- AlCoMoTi in Pmmm, orthorhombic: r2SCAN+rVV10 volume 13.7 Å³ per atom
- β-germanium monotelluride: SevenNet-0 (machine-learned potential) volume 27.1 Å³ per atom [experiment: volume 27.27 Å³/atom (diffraction)]
- P2O5 in Fdd2: PBEsol volume 12.9 Å³ per atom [experiment: volume 12.45 Å³/atom (diffraction)]
- Cd₂SSe₃Sn₂ in Pm, monoclinic, at 2 GPa: LDA (remark: doubtful) volume 22.6 Å³ per atom
- AgCu₃O₂ in R3̄m, rhombohedral: PBE volume 15.0 Å³ per atom
- 2H-copper indium oxide in P6₃/mmc, hexagonal: PBE volume 14.3 Å³ per atom [experiment: CuInO2 (R-3m): volume 13.60 Å³/atom (diffraction)]
- Ag₂CuSn in P3m1, trigonal: MACE-MPA-0 (machine-learned potential) volume 18.9 Å³ per atom
- K4NaCl5 in R-3m, +1.2% biaxial strain in the (0001) plane: MACE-MPA-0 (machine-learned potential) volume 31.1 Å³ per atom
- AlB₂N₃ in Cm, monoclinic: PBEsol volume 7.4 Å³ per atom
- HgTe₂Zn in P3m1, trigonal, +1.5% biaxial strain in the (0001) plane: Stillinger-Weber (force field) volume 31.4 Å³ per atom
- w-boron nitride, +0.75% biaxial strain in the (0001) plane: non-SCC DFTB (tight binding) volume 6.5 Å³ per atom [experiment: unstrained BN (F-43m): volume 5.91 Å³/atom (diffraction)]
- Al₅CoMoTi in P4/mmm, tetragonal: SevenNet-l3i5 (machine-learned potential) volume 14.8 Å³ per atom
- C54 titanium digermanide: optB88-vdW volume 16.6 Å³ per atom [experiment: volume 15.97 Å³/atom (diffraction)]
- Ti3AlC in Pm-3m: r²SCAN volume 14.5 Å³ per atom
- AlCuNi in P3m1, trigonal: r²SCAN volume 12.0 Å³ per atom
- Ir₂O₅Pb₂ in P4/mmm, tetragonal: MACE-MPA-0 (machine-learned potential) volume 14.0 Å³ per atom